| Formula | Space group | Case | measured | Method | Remark | Result |
|---|---|---|---|---|---|---|
| ordered W$_{0.5}$Mo$_{0.5}$S$_{0.5}$Te$_{1.5}$ | P3m1 | +1.2% biaxial strain in the (0001) plane | - | HSE06 | doubtful: the step to a band edge, which was taken from another method's bands, may not hold here | theoretical bandgap energy 0.48 eV |
| CdCoO$_{3}$ | Pnma | - | - | PBE | doubtful: differences from other cells or methods may come from unequal k-meshes, smearings or other settings | spin polarization around the Fermi energy -50.59 % |
| SnMgO$_{2}$ | P4mm | at 4 GPa | - | LDA | - | m$_{e}$* 0.45 m₀ |
| indium monobismuthide (InBi) | Pmmn | - | InBi (P4/nmm): volume 29.88 Å³/atom (diffraction) | PBEsol | - | cell volume per atom 29.0 Å^3/atom |
| Sn$_{2}$Cu$_{5}$Ag | Pm | - | - | optB88-vdW | - | average DOS within approximately ±0.4 eV of the Fermi level 0.253 states/eV per atom |
| ordered ZnS$_{0.8}$Se$_{0.2}$ | I$\bar{4}$m2 | - | - | PBEsol | - | cell volume per atom 19.8 Å^3/atom |
| rocksalt yttrium monoselenide | Fm$\bar{3}$m | - | volume 23.76 Å³/atom (diffraction) | r2SCAN | - | cell volume per atom 23.9 Å^3/atom |
| AlRu$_{3}$YSi | P6$_{3}$/mmc | - | - | MACE-MPA-0 (machine-learned potential) | without LO-TO splitting | top zone-centre optical mode 366 cm-1 |
| ordered Ta$_{0.5}$Nb$_{0.5}$P | Imm2 | - | - | PBE | - | heat of formation -1.01 eV atom⁻¹ |
| GeSb2SeTe3 | - | sheet | - | SCAN | doubtful: the k-points may have missed a band edge, or a crossing of bands | harmonic mean of the directional hole effective masses 0.361 m₀ |
| MgZn2O3 | I-4m2 | +1% biaxial strain in the (100) plane | - | PBEsol | - | lowest zone-center optical phonon frequency (negative if imaginary) 114.5 cm-1; mean electronic dielectric constant ε$_{∞}$ 4.252; n$_{∞}$ (orientational average) 2.062 |
| NaLi2CuTiSe4 | P-42m | at 1 GPa | - | SCAN | - | theoretical smallest direct gap 2.111 eV |